formula  symmetry  system  method  remark  result  experiment
1T-tin disulfide  -  -2.4% isotropic strain within the (0001) plane  PBE+D3(BJ)  -  lowest ω_opt(Γ) (< 0 if imaginary) 205.8 cm^-1; average ε∞ 7.807  unstrained SnS2 (P-3m1): electronic permittivity = 5.7 (along c)
Ga2AlAs3  I-4m2  on the lattice of In2AlAs3  DFT (PBE)  -  bulk modulus B 29 GPa  -
TlAl2  P-3m1  -  SevenNet-l3i5 (machine-learned potential)  doubtful: it relaxed to a cell whose proportions differ from the given one's by over 8%  formation energy from the elements 0.21 eV per atom  -
ordered V5Sn1.5Si1.5  P-62m  -2.4% isotropic strain within the (10-10) plane  PET-OMAD-S (machine-learned potential)  -  E(ε) − E(0) 14.55 meV/atom; mean biaxial stress (tension positive) -6.759 GPa  -
Cd4Hg2STe5  P3m1  -1% uniaxial strain parallel to [0001]  DFT (LDA)  -  E(ε) − E(0) 0.569 meV/atom; uniaxial stress σ (positive in tension) -0.568 GPa  -
La2FeAlO6  C2/m  -  revPBE  -  max. atomic spin moment ms 3.961 μB  -
Mn2RuPtP2  Pmn21  -  DFT (r2SCAN)  doubtful: it includes the strain energy of another functional's geometry  formation energy from the elements -0.58 eV per atom  -
InGaNAs  R3m  -  DFT (LDA)  -  cell length a 3.593 Å; unit cell dimension c 19.56 Å; ρ_calc 6.232 g/cm^3; mean distance to the closest neighbouring atom 2.218 Å; smallest first-neighbour distance of arsenic 2.474 Å; maximum distance from As to its first-shell neighbors 2.525 Å  -
Ba3BPO3  P63/mmc  -1% isotropic strain within the (0001) plane  DFT (r2SCAN)  -  lowest ω_opt(Γ) (< 0 if imaginary) 47.29 cm^-1; average ε∞ 4.705; directionally averaged long-wavelength refractive index 2.169  -
cubic Laves phase Au2Pb  -  +2.4% isotropic strain within the (110) plane  DFT (LDA)  -  V/N 21.1 Å³/atom  unstrained Au2Pb (Fd-3m): volume = 20.75 Å³/atom (diffraction)
Ta3WVC5  Imm2  +1% biaxial strain in the (001) plane  DFT (PBEsol)  -  V/N 10.6 Å³/atom  -
ordered Hg0.25Cd0.5Zn0.25O  P3m1  -  MACE-MPA-0 (machine-learned potential)  -  formation energy from the elements -1.00 eV per atom  -